## 1T-PtS$_{2}$ (space group P$\bar{3}$m1), external pressure of 6 GPa
LDA results
volume: 15.5 Å^3/atom
experimental value: PtS2 (P-3m1) at ambient pressure: volume = 18.26 Å³/atom (diffraction)

## L21 Co$_{2}$GaMn
rMS-RPBEl results
volume: 11.4 Å^3/atom

## monoclinic BiF$_{2}$O$_{6}$S$_{2}$Sb (space group Pm)
optPBE-vdW results
volume: 17.3 Å^3/atom

## monoclinic AsGa$_{2}$Sb (space group Cm)
r2SCAN results
volume: 26.0 Å^3/atom

## Ru4CuPtAl6 (space group C2/m, No. 12)
PBEsol results
volume: 13.2 Å^3/atom

## monoclinic Ca$_{2}$O$_{5}$W (space group C2)
r2SCAN results
volume: 15.0 Å^3/atom

## LiTiRhSn (space group F-43m)
r2SCAN results
volume: 15.4 Å^3/atom

## tetragonal Ag$_{2}$GeHgS$_{4}$ (space group I$\bar{4}$2m)
PBEsol results
volume: 22.4 Å^3/atom

## tetragonal Br$_{5}$K$_{2}$STa (space group I4mm)
rev-vdW-DF2 results
volume: 30.5 Å^3/atom

## tetragonal Al$_{2}$As$_{3}$Ga$_{4}$P$_{3}$ (space group P$\bar{4}$m2), ε_[100] = +1.5%, uniaxial
r2SCAN results
volume: 21.7 Å^3/atom

## monoclinic H$_{2}$Se$_{2}$Sr (space group C2/m)
rev-vdW-DF2 results
volume: 24.8 Å^3/atom

## wurtzite SeZn, (10$\bar{1}$0) in-plane biaxial strain of -1.5%
PET-OMAD-S (machine-learned potential) results
volume: 22.0 Å^3/atom
experimental value: unstrained SeZn (P63mc): volume = 22.39 Å³/atom (diffraction)